1. nickel mercury silicide (Ni2HgSi) (P4/mmm, #123), at p = 12 GPa: PBE (remark: without LO-TO splitting) top optical phonon 346 cm⁻¹
2. WMo (Cmmm), -1.2% biaxial strain in the (001) plane: PBE (remark: without LO-TO splitting) top optical phonon 244 cm⁻¹
3. WC-type NbN (P-6m2, #187): PBE (remark: without LO-TO splitting) top optical phonon 532 cm⁻¹
4. trigonal Te (P3_121, #152), (0001) plane strained biaxially by +2%, remaining dimensions unchanged: PBEsol+D3(BJ) (remark: without LO-TO splitting) top optical phonon 123 cm⁻¹ [experiment: unstrained Te (P3121): highest zone-centre phonon 141.2 cm⁻¹ (powder, Raman)]
5. ZrSi3Ge4 (Cm, #8): PET-MAD-S 1.6 (machine-learned potential) (remark: without LO-TO splitting) top optical phonon 401 cm⁻¹
6. ordered Ga0.25Al0.75N (P-43m, #215), +1.8% [001]/[110] shear strain: PBEsol (remark: without LO-TO splitting) top optical phonon 704 cm⁻¹
7. niobium molybdenum sulfide (NbMoS4) (P-6m2, #187), +2% biaxial strain parallel to (0001): GFN1-xTB (tight binding) (remark: without LO-TO splitting) top optical phonon 387 cm⁻¹
8. intermetallic Au3CuSn4 (P2/m, #10): PET-MAD-S 1.6 (machine-learned potential) (remark: without LO-TO splitting) top optical phonon 191 cm⁻¹
9. silver copper antimonide (AgCu2Sb) (F-43m, #216): r2SCAN (remark: without LO-TO splitting) top optical phonon 119 cm⁻¹
10. ruthenium phosphide (Ru2P) (Fm-3m, #225): optB86b-vdW (remark: without LO-TO splitting) top optical phonon 361 cm⁻¹
11. Ge3Sb4 (P63/m): PET-OMat-S (machine-learned potential) (remark: without LO-TO splitting) top optical phonon 201 cm⁻¹
12. L10 FeNi (P4/mmm, #123), uniaxially strained by +3% along [001], zero transverse strain: PBEsol (remark: without LO-TO splitting) top optical phonon 274 cm⁻¹
13. Ba4Zr3SnO12 (P4/mmm), +2% biaxial strain in the (001) plane, other dimensions held: MACE-MPA-0 (machine-learned potential) (remark: without LO-TO splitting) top optical phonon 704 cm⁻¹
14. ordered Si0.5Sn0.5 (P6_3mc, #186), (0001) plane strained biaxially by +1%, remaining dimensions unchanged: TPSS (remark: without LO-TO splitting) top optical phonon 334 cm⁻¹
15. intermetallic AgCu2Al (Imm2, #44): PET-MAD-S 1.6 (machine-learned potential) (remark: without LO-TO splitting) top optical phonon 295 cm⁻¹
16. ordered Ba0.5Sr0.5TaO3 (Amm2, #38): MACE-MPA-0 (machine-learned potential) (remark: without LO-TO splitting) top optical phonon 507 cm⁻¹
17. TiSi2-type Al2Ru, uniaxial strain ∥ [100]: +1%: PBEsol (remark: without LO-TO splitting) top optical phonon 466 cm⁻¹
18. WTiCV (R3m): PET-MAD-S 1.6 (machine-learned potential) (remark: without LO-TO splitting) top optical phonon 680 cm⁻¹
19. cubic perovskite NbKO3, -2.25% biaxial strain parallel to (110): SevenNet-0+D3(BJ) (machine-learned potential) (remark: without LO-TO splitting) top optical phonon 540 cm⁻¹ [experiment: unstrained NbKO3 (cubic, Pm-3m): highest zone-centre phonon 815 cm⁻¹ (1180 K, LO3 mode, IR reflectance)]
20. B2 MgAg: EAM (force field) (remark: without LO-TO splitting) top optical phonon 236 cm⁻¹
21. PbGeC2 (P-4m2, #115), uniaxial strain ∥ [110]: -1%: PBE+D3 (remark: without LO-TO splitting) top optical phonon 623 cm⁻¹
22. TaBGe2 (R3m, #160): PET-OMat-S (machine-learned potential) (remark: without LO-TO splitting) top optical phonon 488 cm⁻¹
23. TaW2CN2 (P-6m2): PET-OMAD-S (machine-learned potential) (remark: without LO-TO splitting) top optical phonon 685 cm⁻¹
24. ordered In0.5Al0.5Sb (Pmn2_1, #31), +1.5% biaxial strain parallel to (100): PBEsol (remark: without LO-TO splitting) top optical phonon 294 cm⁻¹